According to DFT-PBEsol, Se substituting for Ge (6-fold site) in titanite-type CaGe2O5 (C2/c) (1 in 8) has a calculated widest gap near the Fermi level of 2.483 eV and a calculated gap between filled and empty levels of 2.483 eV.

According to mTASK, Rb2NaIrCl6 (I4/m) has a calculated widest gap near the Fermi level of 2.798 eV and a calculated gap between filled and empty levels of 2.798 eV.

According to DD-PBE0, a neutral Cd vacancy in CdO (I4/m) (24-atom cell) (remark: doubtful) has a calculated widest gap near the Fermi level of 0.790 eV. In experiments on undoped CdO (Fm-3m), the optical gap is 2.1 eV (mostly optical data, may exceed electronic gap).

According to hybrid DFT (HSE06), Va_As^× (site 3 of 3) in Al6As3InP4 (R3m, #160) (cell size N_atoms = 42) has a calculated widest gap near the Fermi level of 0.556 eV and a calculated gap between filled and empty levels of 0.000 eV.

According to GW (G0W0@PBE), S_Se^× (site 2 of 3) in Ge6SSe3Te2 (P3m1, #156) (cell size N_atoms = 36) has a calculated widest gap near the Fermi level of 0.507 eV and a calculated gap between filled and empty levels of 0.507 eV.

At the CAM-B3LYP level, Zr_Hg in β-mercury sulfide (doped with 6.25% zirconium) shows a calculated widest gap near the Fermi level of 1.158 eV and a calculated gap between filled and empty levels of 0.000 eV. When HgS (F-43m) is measured, the optical gap is 0.54 eV (film, absorption edge from transmission and reflection).

At the hybrid DFT (HSE06) level, P substituting for Si (site 1 of 5) in Ti3Si5C8 (P3m1) (5% P) (remark: doubtful: the k-mesh, or the interpolation on it, may be too coarse) shows a calculated widest gap near the Fermi level of 1.075 eV and a net spin moment of the cell of 1 μB.

At the r2SCANh level, Li_i^× in P2S6Ti (R3, #146) (cell size N_atoms = 36) shows a calculated widest gap near the Fermi level of 1.265 eV, a net spin moment of the cell of 1 μB and a largest spin moment on one atom of 0.310 μB.

At the HISS level, Br3CsK2 (P-3m1, #164) shows a calculated widest gap near the Fermi level of 5.977 eV and a calculated gap between filled and empty levels of 5.977 eV.

According to DFT-PBEsol, Va_F^× in ClCsF2 (R-3m, #166) (cell size N_atoms = 32) (remark: doubtful) has a calculated widest gap near the Fermi level of 2.121 eV.

According to OFR2, AlIn2N6Sc3 (Amm2, #38) has a calculated widest gap near the Fermi level of 0.988 eV and a calculated gap between filled and empty levels of 0.988 eV.

At the HSE03 level, Mg_Ga in a sheet of GaInSSe (1 in every 9 substituted) shows a calculated widest gap near the Fermi level of 1.068 eV, a calculated gap between filled and empty levels of 1.068 eV, a net spin moment of the cell of 1 μB and a largest spin moment on one atom of 0.171 μB.

According to LC-ωPBE+SOC, Mg2Pb3S4Se (C2/m, #12) has a calculated widest gap near the Fermi level of 4.073 eV and a calculated gap between filled and empty levels of 4.073 eV.

At the MVS level, γ-silicon nitride shows a calculated widest gap near the Fermi level of 4.262 eV and a calculated gap between filled and empty levels of 4.262 eV. Measurements on Si3N4 (Fd-3m) find a band gap of 5.05 eV (γ, spinel).

According to AK13, PSbSnZn (Cc, #9) has a calculated widest gap near the Fermi level of 0.754 eV and a calculated gap between filled and empty levels of 0.754 eV.

At the hybrid DFT (HSE06) level, Va_Ga^× (site 1 of 3) in As3Ga5N2 (C2, #5) (cell size N_atoms = 30) shows a calculated widest gap near the Fermi level of 1.129 eV and a calculated gap between filled and empty levels of 0.000 eV.